- Eu₂SeTe (No. 123): PBEsol mass density 7.161 g/cc, average nearest-neighbor distance 3.092 angstrom, lattice constant a 4.373 angstrom, unit-cell parameter c 6.189 angstrom, mean bond length between the Eu site and its 6 nearest neighbours 3.093 angstrom
- LiCd3 (P63/mmc): r2SCAN mass density 7.288 g/cc, average nearest-neighbor distance 2.976 angstrom, lattice constant a 6.120 angstrom, unit-cell parameter c 4.835 angstrom, mean bond length between the Cd site and its 12 nearest neighbours 3.030 angstrom
- molybdenum monoarsenide (MoAs) (No. 194): PBEsol mass density 8.953 g/cc, average nearest-neighbor distance 2.540 angstrom, lattice constant a 3.303 angstrom, unit-cell parameter c 6.708 angstrom, mean bond length between the As site and its 6 nearest neighbours 2.540 angstrom
- AuO₂Sc (No. 123): r2SCAN+D3(BJ) mass density 8.081 g/cc, average nearest-neighbor distance 2.170 angstrom, lattice constant a 4.012 angstrom, unit-cell parameter c 3.498 angstrom, mean bond length between the Sc site and its 4 nearest neighbours 2.006 angstrom
- vanadium mononitride (VN) (No. 186): PBEsol mass density 5.156 g/cc, average nearest-neighbor distance 1.853 angstrom, lattice constant a 2.974 angstrom, unit-cell parameter c 5.462 angstrom, mean bond length between the V site and its 4 nearest neighbours 1.910 angstrom; vs experiment: VN (face-centred cubic, Fm-3m): density 6.13 g/cm³
- Ga6P4SbAs (Cm): PBEsol mass density 4.703 g/cc, average nearest-neighbor distance 2.382 angstrom, lattice constant a 6.837 angstrom, b lattice parameter 11.84 angstrom, unit-cell parameter c 6.836 angstrom, cell angle beta (conventional cell) 109.5 deg
- B2 MgY: PBEsol mass density 3.544 g/cc, average nearest-neighbor distance 3.254 angstrom, lattice constant a 3.757 angstrom, mean bond length between the Mg site and its 8 nearest neighbours 3.254 angstrom; vs experiment: a = 3.8 Å (cubic, phase in as-cast multiphase Mg-Ca-Mn-Zr-Y alloy, XRD)
- HgLi₃ (No. 139): r2SCAN mass density 5.450 g/cc, average nearest-neighbor distance 2.798 angstrom, lattice constant a 4.568 angstrom, unit-cell parameter c 6.467 angstrom, mean bond length between the Li site and its 14 nearest neighbours 2.984 angstrom
- HfPtS₂Se₂ (No. 156): rev-vdW-DF2 mass density 7.565 g/cc, average nearest-neighbor distance 2.521 angstrom, lattice constant a 3.659 angstrom, unit-cell parameter c 11.28 angstrom, mean bond length between the Hf site and its 6 nearest neighbours 2.607 angstrom
- HfO₈Si₃ (No. 42): PBEsol mass density 2.646 g/cc, average nearest-neighbor distance 1.642 angstrom, lattice constant a 5.462 angstrom, b lattice parameter 12.96 angstrom, unit-cell parameter c 13.86 angstrom, mean bond length between the Hf site and its 4 nearest neighbours 1.918 angstrom
- vacancy-ordered double perovskite cesium hexachlorostannate(IV), under biaxial strain of -3% in the (001) plane: PBEsol mass density 3.707 g/cc, average nearest-neighbor distance 2.693 angstrom, minimum first-shell distance around Sn 2.441 angstrom, maximum distance from Sn to its first-shell neighbors 2.463 angstrom, ε⊥ (normal to the (001) plane) 2.799 %
- Hf2SiO (R-3m): PBEsol mass density 11.08 g/cc, average nearest-neighbor distance 2.395 angstrom, lattice constant a 3.450 angstrom, unit-cell parameter c 17.50 angstrom, mean bond length between the Si site and its 6 nearest neighbours 2.649 angstrom
- tellurium (Te) (No. 221), uniaxial strain ε = -3% along [110]: r2SCAN mass density 6.577 g/cc, average nearest-neighbor distance 3.180 angstrom, minimum first-shell distance around Te 3.180 angstrom, maximum distance from Te to its first-shell neighbors 3.191 angstrom, average transverse strain 1.319 %; vs experiment: unstrained Te (metallic, P3121): density 6.25 g/cm³ (293 K)
- distrontium nitride (Sr₂N) (No. 166): PBE mass density 3.510 g/cc, average nearest-neighbor distance 2.611 angstrom, lattice constant a 3.850 angstrom, unit-cell parameter c 20.93 angstrom, mean bond length between the Sr site and its 3 nearest neighbours 2.611 angstrom; vs experiment: density 3.547 g/cm³ (X-ray), a = 3.85 Å
- CaCuOTe (No. 63): PBE mass density 5.496 g/cc, average nearest-neighbor distance 2.290 angstrom, lattice constant a 3.491 angstrom, b lattice parameter 14.62 angstrom, unit-cell parameter c 5.855 angstrom, mean bond length between the Te site and its 2 nearest neighbours 2.531 angstrom
- alpha-iron sesquioxide, (101̄0)-layered antiferromagnetic order: r2SCAN mass density 5.288 g/cc, average nearest-neighbor distance 1.917 angstrom; vs experiment: Fe2O3 (trigonal, R-3c): density 5240 kg/m³, or 5.24 g/cm³ (293 K)
- AuMn₂NiO₄ (No. 47): LDA mass density 8.756 g/cc, average nearest-neighbor distance 2.021 angstrom, lattice constant a 2.916 angstrom, b lattice parameter 4.164 angstrom, unit-cell parameter c 6.708 angstrom, mean bond length between the Ni site and its 6 nearest neighbours 1.960 angstrom
- copper(II) oxide (CuO) (No. 136): PBEsol mass density 5.663 g/cc, average nearest-neighbor distance 1.898 angstrom, lattice constant a 5.595 angstrom, unit-cell parameter c 2.981 angstrom, mean bond length between the Cu site and its 4 nearest neighbours 1.932 angstrom; vs experiment: CuO (C2/c): density 6.569 g/cm³ (298 K)
- cotunnite-type calcium dihydride (No. 62): PBEsol mass density 2.040 g/cc, average nearest-neighbor distance 2.269 angstrom, lattice constant a 5.808 angstrom, b lattice parameter 3.532 angstrom, unit-cell parameter c 6.682 angstrom, mean bond length between the Ca site and its 9 nearest neighbours 2.373 angstrom; vs experiment: density 1.9 g/cm³ (298 K), a = 5.925, b = 3.581, c = 6.776 Å (diffraction, on the paper's own axes)
- Ge₂Pb₂SSe₂Te (No. 123): PBEsol mass density 7.045 g/cc, average nearest-neighbor distance 2.871 angstrom, lattice constant a 4.199 angstrom, unit-cell parameter c 11.72 angstrom, mean bond length between the Ge site and its 6 nearest neighbours 2.959 angstrom
- Al₃GaO₆ (No. 155), ordered, space group R32, 46% unlike pairs: PBE mass density 4.530 g/cc, average nearest-neighbor distance 1.881 angstrom, lattice constant a 4.864 angstrom, unit-cell parameter c 26.47 angstrom
- ZrCuPb2 (P4/nmm): PBEsol mass density 11.17 g/cc, average nearest-neighbor distance 2.865 angstrom, lattice constant a 4.313 angstrom, unit-cell parameter c 9.096 angstrom, d_avg (Pb site to first-shell neighbours) 3.001 angstrom
- AgCu3Au2Sn2 (Amm2): PBE mass density 11.12 g/cc, average nearest-neighbor distance 2.797 angstrom, lattice constant a 4.429 angstrom, b lattice parameter 6.074 angstrom, unit-cell parameter c 10.32 angstrom, mean bond length between the Au site and its 12 nearest neighbours 2.909 angstrom
- AlAs₆Ga₂In₃ (No. 157): PBE mass density 4.993 g/cc, average nearest-neighbor distance 2.538 angstrom, lattice constant a 7.286 angstrom, unit-cell parameter c 6.947 angstrom, d_avg (As site to first-shell neighbours) 2.582 angstrom